Task: estimate the PBE0-D3(BJ)//ωB97X-D3(BJ) result for O atom loss from gaseous MoOF to form MoF (remark: not checked against measurements).
Answer: 0 K bond dissociation energy 6.23 eV

Task: estimate the transition-state theory on HSE06-D3(BJ)//r²SCAN+rVV10 result for the reaction O-H* + SiMe2(nOct)(NMe2) → O-SiMe2(nOct)* + HNMe2 (SiMe2(nOct)(NMe2) = (dimethylamino)dimethyl(octyl)silane) on methyl-functionalized amorphous SiO2 (model of SiOCH) with 2.8 Si-CH3/nm² and 1.4 OH/nm² (2.90 nm² cell, gas at 10 Pa) (remark: r2SCAN+rVV10 missed its lab check on sticking probabilities; one patch of a glass that a learned potential made; the slab may have a lower form).
Answer: log10 of net reaction events per site per second at 150 °C, disregarding competing reactions -1.1, log10 of net reaction events per site per second at 250 °C, disregarding competing reactions -1.9, log10 of net reaction events per site per second at 350 °C, disregarding competing reactions -2.4 and log10 of net reaction events per site per second at 450 °C, disregarding competing reactions -2.8

Task: estimate the transition-state theory on rev-vdW-DF2//r²SCAN+rVV10 result for the reaction Mo(CO)6 → Mo(CO)5* + CO at a full inhibitor layer of (dimethylamino)dimethyl(octyl)silane (bound by SiMe2(nOct)(NMe2) + H* → SiC10H23* + C2H7N; 2.7 per nm²) on a-Al2O3 slab with 7.2 surface OH per nm² (1.11 nm² cell, gas at 10 Pa) (remark: not checked against measurements; from a constrained structure, not a true saddle; one patch of a glass that a learned potential made; the slab has a lower form; with estimated vibrations).
Answer: Arrhenius activation energy at 250 °C, relative to the adsorbed state 6.62 eV, log10 k_fwd (k_fwd in s⁻¹, adsorbed reactant) at 250 °C -51.5 and log10 of the reaction probability at 250 °C -62.1

Q: What does PBEsol on r²SCAN geometries give for Nb2N (diniobium nitride) (space group P-31m, no. 162)?
A: The E_f is -1.07 eV atom⁻¹.
As measured, it has a formation enthalpy of -255.6 kJ/mol (298.15 K, combustion bomb calorimetry).

Q: What does hybrid DFT (HSE06) give for Li on Ga's site next to O on N's site in wurtzite GaN (space group P63mc) (in its lowest form at each charge) (remark: not checked against measurements)?
A: The E_f(strained) − E_f(unstrained) for q = +1 at EF = E_VBM, hydrostatic ΔV/V0 = -1.5% is 55 meV, the E_f(strained) − E_f(unstrained) for q = +1 at EF = E_VBM, hydrostatic ΔV/V0 = +1.5% is -66 meV, the strain-induced shift in formation energy under -2% in-plane biaxial strain on (001), q = +1, EF = E_VBM is 186 meV, the strain-induced shift in formation energy under +2% in-plane biaxial strain on (001), q = +1, EF = E_VBM is -134 meV, the change in defect formation energy at -1% strain under uniaxial stress along [100] for charge state +1, most favorable orientation, Fermi level at the VBM is 41 meV and the change in defect formation energy at +1% strain under uniaxial stress along [100] for charge state +1, most favorable orientation, Fermi level at the VBM is -26 meV.

Task: estimate the DFT (r2SCAN) result for an O vacancy with added H and F near the interface of amorphous Al2O3 on bixbyite In2O3(001) (0.1 Å into the amorphous Al2O3 from interface 1) (remark: one site in one model; a nearby site is lower; a lower state of another sort isn't counted; a lower structure may be missing; not checked against measurements).
Answer: passivation reaction energy (negative if exothermic) exchanging atoms with H2 molecules and F2 molecules (Fermi level at mid-gap of bixbyite In2O3) -5.13 eV and passivation reaction energy (negative if exothermic) from HF (Fermi level at mid-gap of bixbyite In2O3) -2.31 eV

Q: What does hybrid DFT (HSE06) give for H_i near the a-HfO2/a-In3GaZn2O8 interface (0.8 Å into the amorphous In3GaZn2O8 from interface 2, bonded to 1 O at charge +1, bonded to 1 In at charge -1) (remark: one site in one model)?
A: The total spin magnetisation in charge state +1 is 0.00 Bohr magnetons, the distance from the H atom to its nearest bonded neighbor, O, in the +1 charge state is 0.976 Å and the intrinsic atomic orbital (IAO) partial charge of H in charge state +1 is 0.34 e.

Q: What does rev-vdW-DF2 give for an ordered monolayer of the phosphonic acid C12H27O3P (R-PO(OH)2 → RPO3H* + ½ H2, R = dodecyl) on pristine Rh(111) (3.22 molecules per nm², 1 per cell) (remark: this kind of calculation missed its lab check; such tilts were far too large)?
A: The inclination of the molecular tails to the surface normal is 53 degrees.

Task: estimate the HSE06 on r²SCAN geometries result for an O atom (bonded to 2 In and 1 Ga; 2.73 Å from the defect) at interstitial H (charge -1; as H on metal; nearest metals Zn at 1.7 Å, In at 1.8 Å, Zn at 2.6 Å, Zn at 3.1 Å and Ga at 3.2 Å) in amorphous indium gallium zinc oxide with an atomic ratio of In:Ga:Zn = 5:1:3 (remark: such values missed their lab check; a learned potential made the glass; usually not the lowest form at this charge).
Answer: ¹⁷O NMR quadrupolar coupling parameter C_Q 5.05 MHz

Task: estimate the hybrid DFT (HSE06) result for a Zn_Si center in zinc-blende GeSi (remark: a further charge may be stable).
Answer: most positive stable charge state 0.00 e and lowest stable net charge -2 e

Task: estimate the DD-RSH-CAM result for an Ag_i center in rhombohedral germanium telluride (remark: a lower state may be missing; this method missed its lab check).
Answer: most positive stable charge state 1 e and lowest stable net charge -1 e

Q: What does DFT (r2SCAN) give for an O atom (bonded to 2 In and 1 Ga; 2.75 Å from the defect) at an O vacancy holding one H (charge -1; as H on metal; the missing O was bonded to 2 In and 1 Ga; nearest metals In at 1.8 Å, In at 2.2 Å, Ga at 2.9 Å, Ga at 3.2 Å and Ga at 3.2 Å) in amorphous indium-gallium oxide (2:1 In:Ga) (remark: not checked against measurements; a learned potential made the glass; it may ionize in a larger cell; metals trap two of the electrons, and in HSE06 such forms are almost never as stable as charge +1; without the cell's charged background, about 0.2 eV higher per unit of positive charge; with the core hole its sign may differ)?
A: The initial-state O 1s binding energy relative to the average for oxygen in the defect-free film is -0.12 eV and the ΔEB(O 1s, initial state) with respect to the same site in the defect-free cell is 0.24 eV.

Q: What does r²SCAN + spin-orbit coupling + Boltzmann transport give for ε-Cu3Sn (space group Pmmn) (with the a axis shorter than b) (remark: the same calculation in r2SCAN missed its lab check)?
A: The ρa(673 K), phonon-limited is 12.8 uOhm cm, the b-axis phonon-limited resistivity at 673 K is 14.8 uOhm cm, the phonon-limited electrical resistivity along c at 673 K is 16.4 uOhm cm and the directionally averaged electron-phonon resistivity at 673 K is 14.5 uOhm cm.

Task: estimate the DFT (r2SCAN) result for Al on Zr's site next to interstitial H in monoclinic ZrO2 (space group P21/c) (charge -2, C1 symmetry, atom: the defect's Al, with 5 O as neighbours).
Answer: largest eigenvalue of the on-site force-constant matrix (all other atoms held fixed) 18.1 eV/Å², on-site force constant along the intermediate principal axis (all other atoms fixed) 15.1 eV/Å² and lowest eigenvalue of the single-atom Hessian (all other atoms frozen) 11.6 eV/Å²

Q: What does HSE06-D3(BJ)//r²SCAN+rVV10 give for the reaction Ga* + 3 F* + 2 CH3SH(g) → Ga vacancy + GaF(SCH3)2(g) + 2 HF(g) at a top Ga atom (originally bonded to 3 F and 2 O) on fluorinated β-Ga2O3(010) with 11.6 F/nm² (1.37 nm² cell) (remark: r2SCAN+rVV10 missed its lab check on which materials etch; the surface is metastable, as it has a lower form)?
A: The net reaction energy per atom removed is 3.81 eV.

Q: What does DFT (r2SCAN) give for the Σ77 (645)[11-2] symmetric tilt grain boundary in fcc Cu (remark: this method missed its lab check)?
A: The grain-boundary energy γGB is 0.801 J/m² and the Vxs/A is 0.23 Å.

Q: What does ωB97M-V/C-PCM//B3LYP-D4 give for the aqueous cleavage of the Si-N bond of Si(NH2)3-NHSi(OH)3 (a cluster model of silicon nitride) by H3PO4 (3 further explicit waters, etchant at 1 mol/L, associative path) (remark: this method missed its lab check)?
A: The Gibbs free energy of the fourth transition state (Si-N bond cleavage) relative to the separated reactants at 25 °C is -28.5 kJ mol⁻¹ and the ΔG of the product complex vs. separated reactants (25 °C) is -43.5 kJ mol⁻¹.

Task: estimate the HSE06 ΔSCF on r²SCAN+rVV10 geometries result for an F atom (bonded to W; one of 5 alike) of intact adsorbed WF6 on a-Si3N4 with 4.3 NH2/nm² and 4.3 NH/nm² (coverage 0.86 per nm²) (remark: not checked against measurements; one small patch, and a learned potential made the glass; the surface is metastable, as it has a lower form; partly dissociated, with a bond stretched by over 18%; less sure, as electrons probably drifted into a level that the hole pulls down).
Answer: F 1s core-level shift with respect to W-bound F in gaseous WF6 -4.22 eV

Task: estimate the r²SCAN+rVV10 result for wz-GaN:Zn,Zr with 16.7% Zn and 16.7% Zr as percentages of all cation sites (stress-free, one quasi-random Ga32Zn8Zr8N48 cell).
Answer: mean Z*⊥(N), perpendicular to c -2.79 e and average cc component of the Born effective charge tensor of N -2.95 e

Q: What does DD-PBE0 on HSE06 geometries give for an As_O center in monoclinic hafnium oxide (charge 0, spin 1/2, on the O site with 3 Hf at a mean 2.08 Å, about C1 symmetry, nucleus: As with 4 Hf at 2.46 to 2.79 Å and 3 O at 2.59 to 2.79 Å, part of the defect and with the most spin) (remark: this charge is never the stable one; the isotropic part lacks core polarization)?
A: The ⁷⁵As isotropic hyperfine coupling constant a_iso is 18.9 MHz and the ⁷⁵As anisotropic hyperfine constant b (A∥ = a + 2b) is 227 MHz.

Task: estimate the r²SCAN+rVV10 result for Hf(NEtMe)4 adsorbed on bare TiN(100) (coverage 0.56 per nm², intact) (remark: this method missed its lab check).
Answer: adsorption energy E_ads (negative = exothermic) -2.81 eV

Q: What does r²SCAN+rVV10 give for t-Hf0.5Zr0.5O2 (P42/nmc) with 3.12% N on the anion sites and 1.56% compensating O vacancies (per O site) (clamped to the polar phase's (001) plane at 0% biaxial strain, in its own lowest orientation, one quasi-random Hf16Zr16O61N2 cell) (remark: this method missed its lab check; the tetragonal cell is distorted, and is tetragonal only on average; linear only in small fields)?
A: The mean static relative permittivity at constant strain is 47.7, the ε⊥ at constant strain (4-fold axis in-plane) is 76.8, the ε_min^S (static, smallest principal value) is 19.4, the intermediate principal component of the static permittivity tensor (clamped) is 46.4 and the largest eigenvalue of the static dielectric tensor at fixed strain is 77.2.

Task: estimate the DFT (r2SCAN) result for a Ga atom (bonded to 5 O; 3.95 Å from the defect) at an O vacancy (charge 0; the missing O was bonded to 1 Ga and 2 Zn; nearest metals Zn at 1.8 Å, Zn at 2.4 Å, Ga at 3.5 Å, Zn at 3.6 Å and Zn at 3.6 Å) in InGaZnO4 in the amorphous state (remark: not checked against measurements; a learned potential made the glass; it may ionize in a larger cell; includes a lasting rearrangement of the glass; with the core hole its sign may differ).
Answer: initial-state Ga 1s binding energy relative to the average for gallium in the defect-free film 0.04 eV and ΔEB(Ga 1s, initial state) with respect to the same site in the defect-free cell -0.08 eV

Task: estimate the r²SCAN+rVV10 result for a polar tetragonal (P4mm) KNbO3(001) slab between the (001) faces of two short-circuited platinum electrodes (17 cation planes thick, ending in KO, fcc Pt strained to fit the film, abrupt single-domain model) (remark: this method missed its lab check; includes any change in the interface's bonding).
Answer: change in the interfacial barrier EC − EF on ferroelectric switching (P away from minus toward the electrode) 0.87 eV, ferroelectric modulation of the electron barrier height after scaling to a thick film (polarisation away from minus towards the electrode) 1.25 eV and effective electrode screening length (λ_eff) 0.147 Å